According to r2SCAN+SOC, C2 Co1 Pu1 [#38] has a net moment of 1.2 μB per atom.
According to HSE, a slab model of the (100) surface of GdVO4 (gadolinium orthovanadate) (about 7 Å thick) has a net moment of 1.2 μB per atom.
According to GGA-PBEsol, the (10-10) surface of gamma-manganese monoselenide (14.3 Å film) (remark: not the ground state; doubtful: the k-mesh, or the interpolation on it, may be too coarse) has a net moment of 2.5 μB per atom.
According to GGA-PBEsol, the (010) surface of Cu1 Mn1 Sr1 Te3 [#11] (8.3 Å film) has a net moment of 0.7 μB per atom.
At the GGA-PBEsol level, the (110) surface of Ce1 Pt1 [#63] (7.2 Å film) shows a net moment of 0.4 μB per atom.
At the LDA level, the (110) surface of Sc4TiIn5 [P4/mmm] (6.6 Å film) shows a net moment of 0.1 μB per atom.
According to r2SCAN0, Ba1 Cu1 O7 Si2 Sr1 [#4] has a net moment of 0.1 μB per atom.
At the GGA-PBEsol level, the (111) surface of Cr2Pt6B [Fm-3m] (9.2 Å film) shows a net moment of 0.7 μB per atom.
According to r²SCAN, Mn3Fe4 [R3m] (remark: not the ground state; doubtful) has a net moment of 3.2 μB per atom.
As measured, Fe0.3Ni0.7 (alloy, Fm-3m) has a saturation moment per atom of 1.26 μB (magnetisation). At the LDA level, Fe3 Ni7 [#12] shows a net moment of 1.3 μB per atom.
At the r²SCAN level, the (110) surface of Al5 Co1 Cu2 Ni2 [#99] (4.1 Å film) shows a net moment of 0.1 μB per atom.
At the r²SCAN level, Zr6VNiO2 [Amm2] shows a net moment of 0.2 μB per atom.
At the r²SCAN level, the (11-20) surface of Co6 Ni1 Pd1 [#156] (6.3 Å film) shows a net moment of 1.6 μB per atom.
At the r²SCAN level, MnCO3 [P2/c] (remark: not the ground state) shows a net moment of 1.0 μB per atom.
According to r²SCAN, Al3 C4 Fe1 La4 N4 [#121] has a net moment of 0.1 μB per atom.
At the GGA-PBEsol level, the (100) surface of Eu1 Ge3 Ni1 [#107] (6.4 Å film) shows a net moment of 1.4 μB per atom.
At the r²SCAN level, the (001) surface of NiV2O6 (nickel(II) metavanadate) [#15] (10.6 Å film) shows a net moment of 0.2 μB per atom.
According to r²SCAN, Mn4Ir2Co4CuAuAl4 [I-42m] has a net moment of 1.2 μB per atom.
According to r²SCAN, the (100) surface of Ca1 Fe1 Ge2 Ir1 [#119] (6.1 Å film) has a net moment of 0.5 μB per atom.
According to N12, Cr1 Hf2 N3 [#71] has a net moment of 0.3 μB per atom.
At the HSE level, the (110) surface of Ba1 Cu1 Mn1 Se3 [#63] (11.4 Å film) shows a net moment of 0.7 μB per atom.
According to HSE, the (110) surface of CrIrGa2 [Fm-3m] (10.7 Å film) has a net moment of 0.9 μB per atom.
At the HISS level, the (010) surface of Gd2Si2O7 [P21/c] (11.0 Å film) shows a net moment of 1.3 μB per atom.
According to GGA-PBEsol, Fe2Ga [P21/m] (remark: doubtful: it relaxed to a cell whose proportions differ from the given one's by over 8%) has a net moment of 1.4 μB per atom.